First-principles data

| crystal | space group | theory | remark | K_0 [GPa] | expt. |
|---|---|---|---|---|---|
| InGaAlAs3 | Imm2 | MACE-MPA-0 (machine-learned potential) | - | 62 | - |
| Ta₂SiC | P4/mmm | PBE | - | 212 | - |
| Bi₂SbAsSe₃Te₃ | Pm | PET-OMAD-S+D3(BJ) (machine-learned potential) | - | 50 | - |
| defect chalcopyrite CdIn2Se4 | I-4 | PBE | - | 24 | - |
| cuprite Cu₂O | - | PBE+U | - | 100 | bulk modulus 112 GPa (cuprite, simple cubic, quoted earlier experiment) |
| Si₂TeS₃ | C2 | PBE | - | 22 | - |
| B₃C₆P₂N | P1 | PET-OMAD-S (machine-learned potential) | - | 283 | - |
| ScLaBiFeO₆ | R3 | CHGNet 0.3.0 (machine-learned potential) | not the ground state | 99 | - |
| CuGaS₂ | P3m1 | MACE-MPA-0 (machine-learned potential) | - | 67 | CuGaS2 (chalcopyrite, I-42d): bulk modulus 94 GPa |
| CuAu-ordered Ga₂SbAs | P4̄m2 | PET-OMat-S (machine-learned potential) | - | 51 | - |
| BiSi₂NbO₈ | I4̄m2 | SevenNet-0 (machine-learned potential) | - | 183 | - |
| As₂SSe₂ | Cm | MACE-MPA-0+D3(BJ) (machine-learned potential) | - | 22 | - |
| cubic BAs | F4̄3m | LDA | - | 144 | bulk modulus 148 GPa (zinc blende) |
| BiSb₃Se₆ | Cm | MACE-MPA-0+D3(BJ) (machine-learned potential) | - | 36 | - |
| Nb₂WCN₂ | P3m1 | PET-OMAD-S (machine-learned potential) | - | 319 | - |
| TiSnO₄ | I4̄m2 | PBE | - | 165 | - |
| Li₂BiSbO₆ | R3 | SevenNet-l3i5 (machine-learned potential) | - | 68 | - |
| TaNb3AsP3 | Pmm2 | PET-MAD-S 1.6 (machine-learned potential) | - | 168 | - |
| WGeSi | Fmm2 | MACE-MPA-0 (machine-learned potential) | - | 227 | - |
| HfTiSbP | P6₃mc | PET-OMat-S (machine-learned potential) | - | 115 | - |
| Zn₄TeSe₃ | P4̄3m | PBEsol | - | 61 | - |
| WRu₃O₈ | P2/m | PET-OMat-S (machine-learned potential) | - | 239 | - |
| Al₆P₃Sb₂As | C2 | PET-MAD-S 1.6 (machine-learned potential) | - | 65 | - |
| Pd₂Ni₃Ir₃Si₈ | Cm | MACE-MPA-0 (machine-learned potential) | - | 171 | - |